orthorhombic Ti<sub>3</sub>Pt<sub>2</sub>CuAl<sub>6</sub> (space group Imm2), +2% isotropic strain within the (010) plane by PBE => DOS near E<sub>F</sub> (about ±0.4 eV) 0.526 states/eV per atom
ferberite (iron tungstate), under +0.75% shear between [100] and [010] by PBE => DOS near E<sub>F</sub> (about ±0.4 eV) 0.453 states/eV per atom, spin polarization near E<sub>F</sub> -99.81 %, largest local spin magnetic moment μ<sub>spin</sub> 3.556 Bohr magnetons; vs experiment: unstrained FeWO4 (P2/c): ordered moment 4.75 μB (for Fe, 30 K, neutron powder diffraction)
monoclinic cobalt diantimonide (space group P2<sub>1</sub>/c), +1% isotropic strain within the (001) plane by PBEsol => DOS near E<sub>F</sub> (about ±0.4 eV) 0.284 states/eV per atom, strain energy per atom 2.904 meV/atom, average in-plane stress (tensile positive) 2.427 GPa
trigonal NbWSe<sub>4</sub> (space group P-3m1) by LDA => DOS near E<sub>F</sub> (about ±0.4 eV) 0.388 states/eV per atom
rhombohedral CoNiSi<sub>4</sub> (space group R-3m), uniaxially strained by +2% along [11-20], zero transverse strain by PBEsol => DOS near E<sub>F</sub> (about ±0.4 eV) 0.217 states/eV per atom, strain energy per atom 4.665 meV/atom, uniaxial normal stress (compression negative) 5.849 GPa
CoAgAl2 (space group P4/mmm), spins alternating (100) planes by PBEsol => DOS near E<sub>F</sub> (about ±0.4 eV) 0.456 states/eV per atom, largest local spin magnetic moment μ<sub>spin</sub> 0.193 Bohr magnetons, ΔE vs. the FM-initialized calculation 17.66 meV per Co atom
trigonal Ta<sub>3</sub>Ti<sub>2</sub>WN<sub>6</sub> (space group P3), -1.2% isotropic strain within the (0001) plane by LDA => DOS near E<sub>F</sub> (about ±0.4 eV) 0.131 states/eV per atom, strain energy per atom 7.061 meV/atom, average in-plane stress (tensile positive) -9.122 GPa
monoclinic Re<sub>2</sub>WTiTe<sub>8</sub> (space group Pm) by LDA => DOS near E<sub>F</sub> (about ±0.4 eV) 0.459 states/eV per atom
SnSi11 (space group C222), +1.5% biaxial strain in the (001) plane, other dimensions held by r2SCAN => DOS near E<sub>F</sub> (about ±0.4 eV) 0.345 states/eV per atom, average in-plane stress (tensile positive) 3.406 GPa
hexagonal Hf<sub>5</sub>ZrN<sub>6</sub> (space group P-6m2), at 8 gigapascals by r2SCAN => DOS near E<sub>F</sub> (about ±0.4 eV) 0.227 states/eV per atom
monoclinic ordered WGe<sub>0.8</sub>Si<sub>1.2</sub> (space group Cm) by PBEsol => DOS near E<sub>F</sub> (about ±0.4 eV) 0.179 states/eV per atom
orthorhombic TaNbMo<sub>2</sub>Ni<sub>12</sub> (space group Pmm2) by LDA => DOS near E<sub>F</sub> (about ±0.4 eV) 0.684 states/eV per atom